Computed values

HSE06@PBE run on chalcopyrite AgAlTe₂, (001) biaxial strain, ε = +2.25% finished: computed band gap = 1.78 eV [experimental value: unstrained AgAlTe2 (I-42d): band gap 2.27 eV (300 K, room-temperature measurement quoted from Tell et al.)]
PBE+D3(BJ) run on As₂Te₃ (No. 12) finished: lowest optical phonon frequency at Γ (imaginary shown as negative) = 47.37 cm⁻¹
MACE-MPA-0 (machine-learned potential) run on Mg2Hg3Te5 (Imm2) (remark: without LO-TO splitting) finished: ω_max(Γ) = 229 cm⁻¹
PBE run on Cu₆TeSe₅ (No. 156), (0001) biaxial strain, ε = +1% finished: N(E) within ~0.4 eV of EF = 0.367 states/eV per atom, strain energy = 1.118 meV per atom, mean in-plane stress σ∥ (positive = tensile) = 1.034 GPa
r2SCAN run on Zn3SSe2 (P-3m1) (remark: doubtful) finished: N(E) within ~0.2 eV of EF = 0.202 states/eV per atom
PW91 run on ε-FeSi (No. 198) finished: computed min. direct gap = 0.179 eV [experimental value: smallest direct gap 0.08 eV (single crystal, 4.2 K, infrared reflectivity and THz spectroscopy)]
PBEsol run on NaBO₂ (No. 14) (remark: doubtful) finished: harmonic mean of the directional hole effective masses = 2.886 m_e
PBE run on PdNi₃Si₄ (No. 6), -0.5% [100] uniaxial strain finished: distance from Ni to its farthest first-shell neighbor = 2.788 angstrom, avg. transverse strain εT = 0.162 %
HSE06@PBE run on defect chalcopyrite HgGa₂Se₄ (No. 82), (110) in-plane biaxial strain of -3%, no out-of-plane cell relaxation finished: computed min. direct gap = 1.790 eV [experimental value: unstrained HgGa2Se4 (thiogallate, I-4): smallest direct gap 1.95 eV (300 K, optical)]
SevenNet-0+D3(BJ) (machine-learned potential) run on rutile SnO2 (P42/mnm) finished: E − E(R32) = -510.4 meV per atom
PBE run on ZnPb (No. 51) finished: theoretical density = 8.947 g/cm³, mean nearest-neighbor separation = 2.899 angstrom, cell length a = 4.400 angstrom, b = 3.877 angstrom, unit-cell parameter c = 5.932 angstrom, average distance from the Pb site to its 12 nearest neighbors = 3.414 angstrom
MACE-MPA-0 (machine-learned potential) run on TiSi (No. 65), +2% [010] uniaxial strain (remark: without LO-TO splitting) finished: ω_max(Γ) = 380 cm⁻¹
PBE run on Zn₄SSeTe₂ (No. 6), 1.5 GPa finished: computed min. direct gap = 0.897 eV
PET-OMat-S+D3(BJ) (machine-learned potential) run on NaNbO₃ (No. 33), (001) biaxial strain, ε = +1.5% finished: mean atomic volume = 12.2 Å³/atom [experimental value: unstrained NaNbO3 (Pbcm): volume 11.88 Å³/atom (diffraction)]
LDA run on Hg₅Se₂Te₃ (No. 5), (001) biaxial strain, ε = +3% finished: mean atomic volume = 30.6 Å³/atom
LDA run on PbSe, freestanding sheet, under an in-plane biaxial strain of -1% finished: computed band gap = 0.98 eV
PBE run on RbGaTe2 (P63/mmc) (remark: doubtful) finished: N(E) within ~0.2 eV of EF = 0.189 states/eV per atom
PBE+U run on MgFe₃Ge₂O₈ (No. 12) finished: mean atomic volume = 11.9 Å³/atom
GFN1-xTB (tight binding) run on Ga5AlP6 (P3m1), +1% uniaxial strain along [1-100] finished: mean atomic volume = 22.5 Å³/atom
r²SCAN+rVV10 run on Hg₂O (No. 224) finished: N(E) within ~0.2 eV of EF = 0.278 states/eV per atom
PBEsol run on SnSi₉ (No. 119), -0.5% [001] uniaxial strain finished: lowest optical phonon frequency at Γ (imaginary shown as negative) = 67.65 cm⁻¹
rigid-ion Morse (force field) run on SnGe₂SiO₈ (No. 71) (remark: without LO-TO splitting) finished: ω_max(Γ) = 1001 cm⁻¹
PBEsol run on wurtzite AlN (P63mc), +1% uniaxial strain along [0001], other dimensions held finished: total (electronic + ionic) dielectric constant = 8.7 [experimental value: unstrained AlN (2H, P63mc): static permittivity 8.5]
PBE run on Ni4ZnO5 (Immm), +1% biaxial strain in the (001) plane finished: N(E) within ~0.2 eV of EF = 0.297 states/eV per atom, spin polarization P close to the Fermi level = 8.89 %, max. atomic spin moment ms = 1.564 μ_B, strain energy = 1.318 meV per atom, mean in-plane stress σ∥ (positive = tensile) = 2.493 GPa